First-principles data

Ba₂Fe₃O₉Sr [P3̄m1, #164], [112̄0]–[11̄00] shear strain: +2.25% / HSE06 / magnetic moment: 0.8 μB per atom
Cr₅InS₈ [C2/m, #12] / PBEsol / lattice constant a: 17.63 Å / lattice constant b: 3.416 Å / lattice constant c: 8.439 Å / density: 4.269 g/cm³ / mean distance to the nearest neighbour: 2.396 Å / β of the conventional cell: 104.9 °
full-Heusler AlCo₂Fe, under biaxial strain of +2.4% in the (110) plane / r2SCAN / mean in-plane stress, positive in tension: 9.254 GPa
Cl₆Mg₂Pb [P3̄1m, #162], +3% biaxial strain parallel to (0001), zero out-of-plane strain / PET-OMAD-S (machine-learned potential) / energy relative to the unstrained cell: 11.83 meV/atom / mean in-plane stress, positive in tension: 2.382 GPa
PZT 50/50 [P4/mmm, #123] / PBEsol / onset of strong absorption (10 per μm): 2.973 eV / reflectance at 589 nm: 26.43 % / refractive index at 589 nm: 3.116 / extinction coefficient at 589 nm: 0.007 / refractive index at 193 nm: 2.286 / extinction coefficient at 193 nm: 1.986; vs measured: PbZr0.5Ti0.5O3 (alloy, P4mm): refractive index = 2.54 (film, ellipsometry at 633 nm)
PdTe2 [P-3m1] / r2SCAN / calculated band gap: 0.0 eV; vs measured: band gap = 0 eV (a metal, no gap)
AlPo₂Tl [I4/mcm, #140], under biaxial strain of +4.5% in the (001) plane / PET-MAD-S 1.6 (machine-learned potential) / volume: 37 Å³ per atom
C7H13Cl2N [P212121] / HSE06+D3(BJ) / volume: 9 Å³ per atom; vs measured: volume = 9.96 Å³/atom (293 K, diffraction)